Q: What does HLE17 give for orthorhombic CoIn2 (space group Fddd) (at 7.5 GPa)?
A: The density of states within about 0.4 eV of the Fermi level is 0.756 states/eV per atom.

Task: estimate the r2SCAN result for orthorhombic ordered WSi1.5Ge0.5 (space group Amm2) (-2.4% uniaxial strain along [100]).
Answer: longest distance from Ge to its first shell of neighbours 2.657 Å and mean transverse strain 0.353 %

Task: estimate the r2SCAN result for rhombohedral Ga7PAs4Sb2 (space group R3m).
Answer: elastic constant C44 38.33 GPa, Poisson's ratio (Hill average) 0.237, Vickers hardness (empirical estimate) 6.386 GPa, longitudinal speed of sound in a polycrystal 4.840 km/s, transverse speed of sound in a polycrystal 2.842 km/s and elastic Debye temperature 324.9 K

Q: What does r2SCAN give for hexagonal NaLiB2C2 (space group P-6m2)?
A: The mean electron mass is 0.36 m_e.

Task: estimate the PBEsol+DMFT result for Ni2GeO4 (space group Fd-3m) (at 2.5 GPa).
Answer: computed band gap 4.22 eV

Task: estimate the HSE06 result for hexagonal strontium nickelate (+3% uniaxial strain along [1-100]) (remark: doubtful).
Answer: mean electron mass 1.34 m_e

Q: What does r2SCAN give for brannerite-type ZnV2O6 (space group C2/m) (-1% uniaxial strain along [001])?
A: The lattice constant a is 9.262 Å, the lattice constant b is 3.510 Å, the lattice constant c is 6.506 Å, the density is 4.464 g/cm³, the mean distance to the nearest neighbour is 1.745 Å and the shortest distance from O to its first shell of neighbours is 1.669 Å.
In the lab, ZnV2O6 (monoclinic ambient phase, C2/m) shows a = 9.265, b = 3.524, c = 6.589 Å (300 K, powder XRD, on the paper's own axes). In the lab, unstrained ZnV2O6 (C2) shows a density of 4.38 g/cm³ (single crystal, X-ray density).

Q: What does r2SCAN give for rhombohedral Ti4Ir2Co (space group R-3m)?
A: The computed band gap is 0.00 eV.

Q: What does r2SCAN+rVV10 give for orthorhombic tin monotelluride (space group Pnma) (+1.8% shear strain between [010] and [001])?
A: The energy relative to the unstrained cell is 1.088 meV/atom and the shear stress is 0.604 GPa.

Q: What does HSE06 give for hexagonal niobium monosulfide (space group P-6m2)?
A: The density of states within about 0.2 eV of the Fermi level is 0.513 states/eV per atom and the mean Fermi velocity is 6.808 10⁵ m/s.

Task: estimate the AM05 result for Y2ZnIn (space group Imm2) (remark: doubtful: it includes the strain energy of another functional's geometry).
Answer: energy relative to the P4/mmm structure 100.1 meV/atom

Q: What does TM give for tetragonal AlHfTaO6 (space group P42nm) (on the lattice of AlGeTaO6)?
A: The hole mass (harmonic mean over directions) is 1.841 m_e.